trigonal GeSi$_3$O$_8$ (space group P3, no. 143) was studied in TPSS (remark: doubtful: it includes the strain energy of another functional's geometry), where its E$_f$ equals -2.54 eV atom⁻¹.
Within DFT-PBE, InGa2N3 (space group P63mc) is found to have an electron effective mass m* of 0.07 m_e.
tetragonal Sn$_2$SeTe (space group P4/mmm, no. 123) was studied in DFT-r2SCAN (remark: without LO-TO splitting), where its highest-frequency Γ mode without LO–TO splitting equals 71 cm-1.
Within PET-MAD-S 1.6 (machine-learned potential), w-boron nitride (at 4 GPa) is found to have an average volume per atom of 5.8 Å³/atom. Measurements on BN (F-43m) at ambient pressure find a volume of 5.91 Å³/atom (diffraction).
Within DFT-PBE, hexagonal OsNa$_2$O$_4$ (space group P$\bar{6}$2m, no. 189) is found to have an average volume per atom of 12.4 Å³/atom.
Within PBE+D3(BJ), WMoS4 (space group P-6m2) (+2% uniaxial strain along [11-20], other dimensions held) (remark: without LO-TO splitting) is found to have a highest-frequency Γ mode without LO–TO splitting of 462 cm-1.
orthorhombic Sn$_2$Cu$_5$Ag (space group Pmm2, no. 25) (+0.8% biaxial strain in the (001) plane) was studied in DFT-PBEsol, where its average volume per atom equals 14.7 Å³/atom.
cubic Co$_3$ZnC (space group Pm$\bar{3}$m, no. 221) was studied in SCAN, where its density of states within about 0.2 eV of the Fermi energy equals 0.722 states/eV per atom, its spin polarisation in the vicinity of the Fermi level equals -55.73 % and its largest atomic spin magnetic moment equals 1.514 μB.
Within DFT-PBEsol, SnWO5 (space group Amm2) is found to have an average volume per atom of 14.0 Å³/atom.
Within LAK, monoclinic MoW$_3$S$_4$Se$_4$ (space group Cm, no. 8) (-1.6% biaxial strain in the (100) plane) is found to have a theoretical energy gap of 1.07 eV.
orthorhombic ZrHfS$_4$ (space group Pmmn, no. 59) was studied in SevenNet-0+D3(BJ) (machine-learned potential), where its E$_f$ equals -1.55 eV atom⁻¹.
Within DFT-PBEsol, trigonal HgCdSe$_2$ (space group P3m1, no. 156) (-1.5% biaxial strain in the (11-20) plane) is found to have an a-axis lattice constant of 4.301 Å, a unit-cell edge length c of 6.956 Å, a density of 6.907 g/cc, a mean nearest-neighbour distance of 2.633 Å, a shortest Se–neighbor distance in the first coordination shell of 2.626 Å and a largest Se–ligand distance in the first coordination shell of 2.652 Å.